We ran SCAN on Mn1 Ni2 Pd1 (I4/mmm) and found that its computed energy band gap is 0.00 eV.

When C2 Cs2 Pt1 (P-3m1) is calculated with MS2, the cell volume per atom is 29.1 Å³ per atom. Measurements on C2 Cs2 Pt1 (P-3m1) find a volume of 28.71 Å³/atom (diffraction).

We ran DFT (PBEsol) on tetragonal zinc difluoride (-0.8% uniaxial strain along [100]) (remark: doubtful) and found that its hole conductivity effective mass (directional harmonic mean) is 3.016 mₑ.

When S4 Sb1 V1 (P3m1) (-3% biaxial strain in the (0001) plane, other dimensions held) is calculated with PBE+D3(BJ), the electronic density of states near the Fermi level (within about 0.2 eV) is 0.449 states/eV per atom, the DOS spin polarization near EF is 24.99 %, the max. atomic spin moment ms is 1.026 μB, the ΔE vs. the undeformed cell is 18.84 meV per atom and the mean biaxial stress (tension positive) is -5.230 GPa.

When cuprite (dicopper oxide) is calculated with PBE0, the computed minimum direct band gap is 2.844 eV. As measured, it has a band gap of 2.1 eV (298 K).

When C5 Si3 (P-43m) (-2.25% biaxial strain in the (001) plane, other dimensions held) is calculated with GFN1-xTB (tight binding) (remark: without LO-TO splitting), the highest phonon wavenumber at q = 0 (without LO–TO splitting) is 881 cm⁻¹.

We ran r2SCAN meta-GGA on Al2 Ga1 N3 (Cm) (Cm order with 44% unlike pairs) and found that its energy difference ΔE with respect to the Cm arrangement having 50% dissimilar-atom pairs is 0.764 meV per atom.

We ran DFT (PBE) on Mg2Hg3Zn3S8 (P3m1) and found that its cell volume per atom is 23.4 Å³ per atom.